According to LDA, Ti3Ag2Ga (space group P4/mmm) has a formation energy of -0.19 eV per atom.
When PdSn2 (I41/acd) is measured, the formation enthalpy is -150 kJ/mol (at 300 K, by direct drop calorimetry). According to LDA, PdSn2 (space group Fm-3m) has a formation energy of -0.44 eV per atom.
At the TM level, Ta2ZnC (space group R-3m) shows a formation energy of -0.42 eV per atom.
At the LDA level, WTi2S5Te (space group P3m1) shows a formation energy of -1.08 eV per atom.
At the r²SCAN level, MgWPt2 (space group P4/mmm) shows a formation energy of -0.52 eV per atom.
At the r²SCAN level, PdP2 (space group C2/c) shows a formation energy of -0.50 eV per atom.
According to SevenNet-0 (machine-learned potential), W7Ag (space group C2/m) has a formation energy of 0.24 eV per atom.
At the HSE level, Hf2InAl (space group I-4m2) (remark: doubtful: it includes the strain energy of another functional's geometry) shows a formation energy of -0.30 eV per atom.